When unstrained SiC (3C, F-43m) is measured, the smallest direct gap is 6.0 eV (298 K). According to GFN1-xTB (tight binding), 4H-carborundum (-0.8% biaxial strain in the (11-20) plane) has a calculated smallest direct gap of 3.121 eV. At the PBEsol level, CuLuNCl (P3m1, trigonal) shows an energy of formation of -1.12 eV per atom. At the PBE level, ruthenium monosilicide (P4/nmm, tetragonal) shows a volume of 13.4 Å³ per atom. According to PBEsol, SnSiO4 (Pmn21, orthorhombic) has a longest distance from Sn to its first shell of neighbours of 2.084 Å. According to PBEsol, mercury magnesium oxide (HgMgO2) (R3m, rhombohedral) has a volume of 14.4 Å³ per atom. Measurements on unstrained CeO2 (fluorite, Fm-3m) find a highest zone-centre phonon of 465 cm⁻¹. At the PBEsol level, ceria (ceric oxide) (Fm-3m, cubic) (-0.5% biaxial strain in the (001) plane) (remark: without LO-TO splitting) shows a top optical phonon of 444 cm⁻¹. Experimentally, ZnO (hexagonal) has a band gap of 3.2 eV (300 K, direct). At the HSE06@PBE level, zinc monoxide (P63/mmc, hexagonal) shows a calculated band gap of 2.37 eV. According to vdW-DF-cx, Mg2Zn2SeTe3 (R3m) has a mean electron mass of 0.12 electron masses. According to MACE-MPA-0 (machine-learned potential), lanthanum bismuth iron oxide (LaBiFe2O6) (R32, rhombohedral) (remark: without LO-TO splitting) has a top optical phonon of 479 cm⁻¹. At the SevenNet-0 (machine-learned potential) level, Ga5P2AsSb2 (Cm, monoclinic) (remark: without LO-TO splitting) shows a top optical phonon of 316 cm⁻¹. At the r2SCAN level, a two-dimensional structure of Sn2S3Se (+6% uniaxial strain along a shortest lattice vector, other dimensions held) shows a mean distance to the nearest neighbour of 2.568 Å, a height between the outermost atoms of 3.172 Å, a shortest distance from Se to its first shell of neighbours of 2.683 Å and a longest distance from Se to its first shell of neighbours of 2.744 Å. At the PBE level, chalcopyrite copper gallium ditelluride (I-42d, tetragonal) (+0.8% biaxial strain in the (001) plane) shows a lowest optical phonon at the zone centre (negative if imaginary) of 56.22 cm⁻¹. Experiment gives unstrained InP (zinc blende (B3), F-43m) a highest zone-centre phonon of 306.9 cm⁻¹ (confocal micro-Raman). According to r2SCAN, wurtzite indium monophosphide (P63mc, hexagonal) (+4.5% uniaxial strain along [0001], other dimensions held) (remark: without LO-TO splitting) has a top optical phonon of 303 cm⁻¹. In the lab, unstrained SrTiO3 (cubic perovskite, Pm-3m) shows a highest zone-centre phonon of 546 cm⁻¹ (earlier experimental reports). According to rigid-ion Morse (force field), cubic SrTiO3 (Pm-3m) (+2% uniaxial strain along [001], other dimensions held) (remark: without LO-TO splitting) has a top optical phonon of 676 cm⁻¹. According to r2SCAN, TiNb3C2N2 (P3m1) (-0.5% biaxial strain in the (0001) plane) has a strain normal to the (0001) plane of 0.150 %. Experimentally, BiNbO4 (P-1) has a volume of 13.55 Å³/atom (diffraction). At the PBE level, bismuth orthoniobate (I-4m2, tetragonal) shows a volume of 16.1 Å³ per atom. According to PBE+U, Cr7SbO12 (Cm, monoclinic) has a lattice constant a of 10.50 Å, a lattice constant b of 7.535 Å, a lattice constant c of 7.515 Å and a β of the conventional cell of 134.0 °. According to Stillinger-Weber (force field), hexagonal cadmium(II) telluride (P63mc, hexagonal) (+1% uniaxial strain along [1-100]) has an energy relative to the unstrained cell of 0.432 meV/atom and a uniaxial stress, positive in tension of 0.397 GPa. At the PBEsol level, Sb2Se (I41/amd, tetragonal) shows a volume of 28.0 Å³ per atom. At the PBE level, the Ni-Cu-In compound NiCuIn4 (I422, tetragonal) shows a density of 8.250 g/cm³, a mean distance to the nearest neighbour of 2.766 Å, a lattice constant a of 6.599 Å, a lattice constant c of 5.376 Å and a mean distance from the Ni site to its 10 nearest neighbours of 2.782 Å. At the optB88-vdW level, MoW3S2Se6 (Pm, monoclinic) (+1.5% uniaxial strain along [010]) shows a calculated smallest direct gap of 1.204 eV. According to MACE-MPA-0+D3(BJ) (machine-learned potential), InAl2P3 (P3m1) has a volume of 21.9 Å³ per atom. According to r2SCAN, Fe3SO6 (R3) has an energy of formation of -1.24 eV per atom. At the r2SCAN+D3(BJ)-ATM level, cubic perovskite caesium magnesium fluoride shows a static permittivity of 6.9.